Hg3Zn3Se4S2 in Fdd2 | r2SCAN+rVV10 | density: 6.71 g/cm³ | energy above competing phases: 49 meV/atom | cohesive energy: 2.56 eV/atom
Al₄C₄Th(130) surface in I4/m | r2SCAN meta-GGA | ionization potential: 4.24 eV
Pb2SeF2 in I4/mmm | r2SCAN+rVV10 | formation energy: -1.75 eV/atom
Co₃GaY₂ in R3̄m | r2SCAN meta-GGA | formation energy: -0.25 eV/atom
β-SnSe in Cmcm | HSE06 hybrid DFT | computed least direct gap: 0.66 eV [expt.: SnSe (orthorhombic layered, Pnma): smallest direct gap 1.06 eV (single crystal, 300 K, spectroscopic ellipsometry)]
Ga₅GeRu₂ in Pnnm | DFT (PBEsol) | formation energy: -0.29 eV/atom
eta carbide (CFe₂) | r2SCAN meta-GGA (remark: the magnetic order is undecided) | magnetic moment: 1.28 μB/atom [expt.: CFe2 (ε): saturation moment per atom 1.15 μB]
O₂₄PdSr₈Zn₁₅ in Pm | HSE06 hybrid DFT | computed band gap: 2.96 eV
Ta5Mo3AsSe15 in Cm | r2SCAN+rVV10 | bulk modulus: 48 GPa
AsBiO₄ in P2₁/m | r2SCAN meta-GGA | shear modulus: 31 GPa | Young's modulus: 76 GPa
Bi₂Nd₂O₁₂Ti₃ in Aea2 | HSE06 with spin-orbit coupling where it matters, over all directions (remark: without spin-orbit coupling) | electron effective mass: 0.82 m_e
H₂OZn₂ in I4̄m2 | r2SCAN meta-GGA | bulk modulus: 25 GPa
In₃₁O₃₂Tc in P4mm | r2SCAN meta-GGA | shear modulus: 27 GPa | Young's modulus: 75 GPa
GaMn₂O₆ in Pbcn, neutral oxygen vacancy, O-rich regime | r2SCAN meta-GGA | formation energy: 0.80 eV
Cu2HgSnTe4 in Pnma | r2SCAN+rVV10 | magnetic moment: 0.00 μB/atom
Ta6Nb7Te26 in R-3c | r2SCAN+D4 | density: 7.39 g/cm³ | states at Fermi level: 0.228 per eV per atom
RbK6Li5Ba5Zn6GeF36 in Cm | r2SCAN0 | computed least direct gap: 6.61 eV | density: 4.54 g/cm³ | energy above competing phases: 42 meV/atom
C₂CuInO₆ in R3̄ | HSE06 hybrid DFT | computed band gap: 2.63 eV
CaGeLi₂O₄ in I4̄2m | r2SCAN meta-GGA | volume: 10.8 Å³/atom [expt.: volume 10.89 Å³/atom (diffraction)]
BiLi₇S₂(310) surface in C2/m | r2SCAN meta-GGA | ionization potential: 3.42 eV
O₃W in Pnma | r2SCAN+rVV10 | formation energy: -2.26 eV/atom [expt.: O3W (yellow, P21/c): formation enthalpy -2.18 eV/atom (298 K)]
Fe₃Ge₃Mn₂ in P6₃/mmc | r2SCAN meta-GGA | formation energy: -0.06 eV/atom
Sr2Rh2Zn in P-3m1 | r2SCAN+rVV10 | shear modulus: 18 GPa | Young's modulus: 46 GPa
C₅Ti₄W(310) surface in I4/m | r2SCAN meta-GGA | surface energy: 1.60 J/m2